First-principles data

| Compound | Space group | Case | Method | Remark | Highest optical phonon frequency at Γ [1/cm] | experimental value |
|---|---|---|---|---|---|---|
| AlAsO4 | Cmmm | - | DFT-r2SCAN | without LO-TO splitting | 863 | - |
| AlBiO3 | C2/m | (001)-plane biaxial strain: +1% | DFT-PBEsol | without LO-TO splitting | 635 | - |
| SbH | Ama2 | - | rev-vdW-DF2 | without LO-TO splitting | 1791 | - |
| SrAl2S4 | I422 | - | PET-MAD-S 1.6+D3(BJ) (machine-learned potential) | without LO-TO splitting | 524 | - |
| Sn3O4 | Pbam | - | DFT-PBEsol | without LO-TO splitting | 590 | Sn3O4 (monoclinic, P21/c): highest zone-centre phonon = 700 cm⁻¹ (film, 295 K, Raman) |
| Pt4Pb | I4/m | - | DFT-r2SCAN | without LO-TO splitting | 145 | - |
| ScAs3Se4Te2 | Cm | using the ScSb3Se4Te2 cell parameters | r2SCAN+D3(BJ) | without LO-TO splitting | 262 | - |
| V5Pt | Cmmm | - | DFT-PBEsol | without LO-TO splitting | 296 | - |
| Sr2PtGe | Amm2 | - | PET-OMAD-S (machine-learned potential) | without LO-TO splitting | 217 | - |
| SrAlSnH | P3m1 | - | DFT-HSE06 | without LO-TO splitting | 1329 | - |
| SNF | P-421c | - | HSE06+D3(BJ) | without LO-TO splitting | 1210 | - |
| SrZnO2 | P3121 | - | MACE-MPA-0 (machine-learned potential) | without LO-TO splitting | 564 | - |
| Sr2PdH4 | I4/mmm | - | DFT-PBEsol | without LO-TO splitting | 1765 | - |
| Mg2CdZn2S5 | I-4m2 | (001)-plane biaxial strain: -1.5% | DFT-PBEsol | without LO-TO splitting | 419 | - |
| AuAlTe2 | I-42d | using the AuGaTe2 cell parameters | vdW-DF2 | without LO-TO splitting | 263 | - |
| Ru5Si | Cmmm | - | DFT-PBEsol | without LO-TO splitting | 273 | - |
| Cd7HgTe8 | P3m1 | - | Stillinger-Weber (force field) | without LO-TO splitting | 203 | - |
| SnHf2SiO8 | Cmmm | - | PET-OMAD-S (machine-learned potential) | without LO-TO splitting | 799 | - |
| Sb2S2Se | R-3m | (0001)-plane biaxial strain: -0.75% | HSE06+D3 | without LO-TO splitting | 299 | - |
| GaAl6BN8 | F-43m | at 1.5 GPa | DFT-r2SCAN | without LO-TO splitting | 802 | - |
| CsRhF6 | R-3 | - | DFT-r2SCAN | without LO-TO splitting | 640 | - |
| ZrS2 | R-3m | using the ZrSe2 cell parameters | rVV10 | without LO-TO splitting | 286 | unstrained ZrS2 (P-3m1): highest zone-centre phonon = 335 cm⁻¹ (Raman at room temperature) |
| Ba2HgAuAs2 | P-6m2 | - | DFT-PBEsol | without LO-TO splitting | 162 | - |
| BaCuAlSi2 | I-4m2 | +1.6% [001] uniaxial strain | DFT-PBEsol | without LO-TO splitting | 353 | - |